Formula, Space group, Case, Functional, Volume per atom [A^3/atom], measured
KY2FeO6, R-3, -, r2SCAN, 13.9, -
cooperite (PtS), -, -0.8% biaxial strain in the (110) plane, optB86b-vdW, 18.7, unstrained PtS (P42/mmc): volume 18.36 Å³/atom (diffraction)
monoclinic Al₄N₃P, "Cm, No. 8", -, PBEsol, 12.6, -
HfTaNi4Si4, Cmmm, at 5 GPa, PET-OMAD-S (machine-learned potential), 12.6, -
zinc-blende SiGe, F-43m, +2.4% biaxial strain in the (110) plane, GFN1-xTB (tight binding), 23.9, -
monoclinic Se₂Te, "C2/m, No. 12", -, LDA, 31.2, -
monoclinic As₂Mg₂PSbSi₂, "C2, No. 5", -3% biaxial strain in the (001) plane, MACE-MPA-0 (machine-learned potential), 23.8, -
tetragonal Ga₄Na, "I4/mmm, No. 139", -, MACE-MPA-0 (machine-learned potential), 21.0, volume 19.96 Å³/atom (diffraction)
monoclinic Al₆MoTi₄W, "C2/m, No. 12", -, PET-OMAD-S (machine-learned potential), 15.4, -
orthorhombic Ba₂CuGe₆Ni, "Amm2, No. 38", -, r²SCAN+SOC, 20.8, -
ZrHf2B6, P6/mmm, -, PBEsol, 9.9, -
rhombohedral CO₃Rb, "R3̄c, No. 167", -2.4% biaxial strain in the (11-20) plane, r²SCAN+SOC, 19.7, unstrained CO3Rb (P21/c): volume 15.37 Å³/atom (diffraction)
RuRh2Ga3, P4/mmm, -, r2SCAN, 13.5, -
Bi2Te5, C2/m, -, r²SCAN+D3(BJ), 35.6, -
Ag2HgSnSe4, I-42m, -, r2SCAN, 28.2, Ag2HgSnSe4 (Pmn21): volume 27.13 Å³/atom (diffraction)
hexagonal GeNbRu, "P6̄m2, No. 187", -, LDA, 14.8, -